First-principles data

SevenNet-0+D3(BJ) (machine-learned potential) run on Na1 Nb1 O3 (Amm2) finished: cell volume per atom = 12.8 Å^3/atom; vs experimental value: Na1 Nb1 O3 (Pbcm): volume 11.89 Å³/atom (diffraction)
vdW-DF run on fcc Ir finished: cell volume per atom = 15.1 Å^3/atom; vs experimental value: volume 14.15 Å³/atom (diffraction)
GFN1-xTB (tight binding) run on WMoSe2S2 (P-6m2), 4 + 4 superlattice finished: cell volume per atom = 18.3 Å^3/atom
EAM (force field) run on Ag1 Pt1 (Pmmm), 3 + 3 superlattice finished: cell volume per atom = 15.8 Å^3/atom